First-principles data

crystal; space group; system; theory; atomic volume [Å³/atom]; lab value
hexagonal ZrNi2Be2Si; P-62m; -; r²SCAN; 12.0; -
orthorhombic CsPO2F2; Pnma; -; r²SCAN0; 19.0; volume 19.26 Å³/atom (diffraction)
triclinic ZnNi5O8; P1; -; r²SCAN+U; 9.8; -
orthorhombic YFeGa4; Pmma; spin polarization neglected; r²SCAN; 16.7; -